Computed values

orthorhombic ordered Sn0.5Si0.5O2 (No. 65), on the lattice of TiSiO4 by GW (G0W0 from PBEsol) => calculated band gap 5.02 eV
monoclinic Bi4PO4Cl (No. 12), -3% biaxial strain in the (001) plane by PBE => calculated band gap 0.31 eV
hexagonal HgBiO2 (No. 194) by PBE+D3(BJ) => calculated band gap 0.00 eV
rhombohedral Li2TaNbO6 (No. 148) by PBE => calculated band gap 2.79 eV
cubic CsRbGeI6 (No. 216) by HSE06 => calculated band gap 0.00 eV
GaAlSb2 (R3m) by GW (G0W0 from PBE) => calculated band gap 0.63 eV
trigonal Cu2AlGaO4 (No. 164) by GW (G0W0 from PBEsol) => calculated band gap 2.34 eV [expt.: CuAl0.5Ga0.5O2 (alloy, R-3m): band gap = 2.84 eV (optical absorption)]
monoclinic HfZrN2O (No. 8), +3% biaxial strain in the (010) plane by r2SCAN => calculated band gap 2.12 eV
cubic VRuSb (No. 216), on the lattice of NbRuSb by GW (G0W0 from PBE) => calculated band gap 0.58 eV
rhombohedral MnCo3Ni (No. 160), at 6 GPa by PBEsol => calculated band gap 0.00 eV
rock-salt SrSe by TASK => calculated band gap 3.79 eV [expt.: optical gap = 3.73 eV (NaCl type, 300 K, absorption edge)]
trigonal Ge2BiScS5 (No. 156) by GW (G0W0 from PBE) => calculated band gap 1.19 eV
hexagonal ordered W0.5Mo0.5Te2 (No. 187) by rSCAN => calculated band gap 0.83 eV
magnetite (Fe3O4), on the lattice of Ga3O4 by PBE => calculated band gap 0.00 eV
monoclinic AlB5As6 (No. 6) by HSE06@PBE => calculated band gap 1.29 eV
orthorhombic HfSnO4 (No. 30) by PBE => calculated band gap 2.98 eV
rhombohedral RbNaO8Cl2 (No. 160) by r2SCAN+rVV10 => calculated band gap 5.06 eV
HfWN2 (P-6m2) by PBEsol => calculated band gap 0.00 eV
A-type Y2O3 by PW91 => calculated band gap 4.17 eV [expt.: Y2O3 (cubic, Ia-3): band gap = 5.6 eV]
In4AlBP6 (P3m1) by r2SCAN0 => calculated band gap 0.94 eV
orthorhombic InAl2N3 (No. 36), +1.5% uniaxial strain along [001] by HSE06@PBE => calculated band gap 2.59 eV
Mn4ZnO8 (C2/m), +0.8% biaxial strain in the (001) plane by PBE => calculated band gap 0.00 eV
monoclinic ordered Mg0.5Zn0.5O (No. 6), -1% biaxial strain in the (010) plane by HSE06@PBE => calculated band gap 3.57 eV [expt.: Mg0.5Zn0.5O (alloy, P63mc): band gap = 4.5 eV (film)]
beta-Ge3N4 (P63/m) by HSE06 => calculated band gap 3.24 eV